Computed values

Within PET-MAD-S 1.6 (machine-learned potential), rhombohedral Sb in R-3m (+0.75% biaxial strain in the (0001) plane) (remark: without LO-TO splitting) is found to have a highest zone-center phonon of 158 cm-1. Measurements on unstrained Sb (R-3m) find a highest zone-centre phonon of 155.8 cm⁻¹ (single crystal, 7 K, femtosecond pump-probe reflectivity).

Within PET-OMat-S (machine-learned potential), Mg3SnS2Te2 in P4/mmm (remark: without LO-TO splitting) is found to have a highest zone-center phonon of 289 cm-1.

YSc2InN4 in P2/m (-1% uniaxial deformation along [001]) was studied in PBE (remark: without LO-TO splitting), where its highest zone-center phonon equals 599 cm-1.

Bi8Se3S in P3m1 was studied in PET-OMAD-S (machine-learned potential) (remark: without LO-TO splitting), where its highest zone-center phonon equals 210 cm-1.

high quartz (silica) was studied in PET-OMat-S (machine-learned potential) (remark: without LO-TO splitting), where its highest zone-center phonon equals 1167 cm-1. When SiO2 (rutile (stishovite), P42/mnm) is measured, the highest zone-centre phonon is 967 cm⁻¹ (Raman scattering).

NaCa in P4/mmm (in the unit cell of SrCa) was studied in SevenNet-0 (machine-learned potential) (remark: without LO-TO splitting), where its highest zone-center phonon equals 99 cm-1.

Within PBE, CuZnO2 in R3m (remark: without LO-TO splitting) is found to have a highest zone-center phonon of 481 cm-1.

luzonite-type In3GaAs4 in P-43m was studied in PBEsol (remark: doubtful; without LO-TO splitting), where its highest zone-center phonon equals 224 cm-1.